DFT results

Crystal, Space group, observed, Theory, Remark, Energy of formation [eV per atom]
stumpflite (PtSb), -, "formation enthalpy -105 kJ/mol (298.15 K, direct synthesis calorimetry)", RPA@r²SCAN, -, -0.41
Mg4Au3Pb, R-3m, -, BLYP, -, -0.50
Ba3Ca3CdAu4, Cm, -, PET-MAD-S 1.6 (machine-learned potential), -, -0.66
InCoS2, R-3m, -, r²SCAN, -, -0.44
Ag4HgGe2S7, Cc, -, MACE-MPA-0+D3(BJ) (machine-learned potential), -, -0.28
MoSeTe, P1, -, r²SCAN+D3(BJ), doubtful: it includes the strain energy of another functional's geometry, -0.45
GaB2NSb2, P3m1, -, LDA+SOC, doubtful: it includes the strain energy of another functional's geometry, 0.13
Ga3As2Sb, Immm, -, SCAN+rVV10, doubtful: it includes the strain energy of another functional's geometry, 0.03